{"compound": "cubic CdF2", "system": "external pressure of 6 GPa", "experiment": "CdF2 (Fm-3m) at ambient pressure: volume 13.03 Å³/atom (diffraction)", "method": "PET-OMAD-S+D3(BJ) (machine-learned potential)", "V/N [Å³ per atom]": 12.3}